Simulation summary

A neutral oxygen vacancy ($\mathrm{V_{O}}$) in hafnium germanate [P4/nbm] (48-atom cell) was studied in optB88-vdW, where its calculated maximum gap around the Fermi energy equals 2.860 eV and its calculated HOMO-LUMO gap equals 2.860 eV.
Within DSH, KAg2PSe4 [I-42m] is found to have a calculated maximum gap around the Fermi energy of 1.839 eV and a calculated HOMO-LUMO gap of 1.839 eV.
Within SevenNet-l3i5 (machine-learned potential), CsRbHCl [R3m] is found to have a formation energy of -1.07 eV per atom.
Within MACE-MPA-0 (machine-learned potential), calcium nitride bromide(11-20) [R-3m] (3.7 Å film) is found to have a surface energy σ of 0.57 J m-2.
Within rVV10, a freestanding sheet of GdSI [Pmmn] (1 layer) is found to have a mean NN distance of 2.866 Å, an out-of-plane distance between the outermost atoms of 6.840 Å, a lattice parameter a of 4.255 Å and a lattice constant b of 5.396 Å.
Within DFT-PBEsol, Mg$_3$La$_4$Ge(110) [P4/mmm] (5.6 Å film) is found to have a N(E) within ~0.2 eV of E$_F$ of 1.210 states/eV per atom.
The (100) surface of Y3Cu2 [Cmmm] (6.6 Å film) was studied in DFT (r2SCAN), where its surface energy σ equals 1.21 J m-2.
A freestanding sheet of MoSn$_4$S$_{10}$ [C2/m] (2 layers) was studied in r2SCAN+rVV10, where its net spin moment equals 0.13 μ_B/atom.
lead titanium oxide [C2/m] was studied in r2SCAN+rVV10, where its formation energy equals -2.54 eV per atom. Experiment gives PbTiO3 (P4mm) a formation enthalpy of -1194 kJ/mol (298 K, Kubaschewski's thermochemical tables).
A copper substitutional on zinc ($\mathrm{Cu_{Zn}}$) in ZnIn$_3$AsTe$_4$ [P1] (1 in 4) was studied in hybrid DFT (HSE06), where its calculated HOMO-LUMO gap equals 0.000 eV.
Ti$_3$Zr$_2$C$_2$N$_3$ [C2/m] was studied in vdW-DF-cx, where its N(E) within ~0.2 eV of E$_F$ equals 0.332 states/eV per atom.
Zr3Fe4In [C2/m] was studied in DFT (r2SCAN), where its atomic volume equals 15.4 Å³/atom.
A neutral antimony vacancy ($\mathrm{V_{Sb}}$) in a sheet of InSbSe$_3$ (35-atom cell, from the pure elements) was studied in r2SCAN+D4, where its formation energy equals 1.74 eV.
Within rMS-RPBEl, In$_2$AlAs$_3$(110) [C222$_1$] (11.3 Å film) is found to have a VBM depth below vacuum of 4.56 eV.
Sb substituting for Ge in Cu9Al2Ge [P4/mmm] (1 in 4) was studied in DFT-PBEsol, where its substitution energy equals 0.63 eV.
Neutral interstitial copper ($\mathrm{Cu_{i}}$) in Cs$_3$PdH$_5$ [P4/mbm] (36-atom cell) was studied in DFT (r2SCAN), where its maximum displacement of a host atom from its unrelaxed position equals 2.447 Å.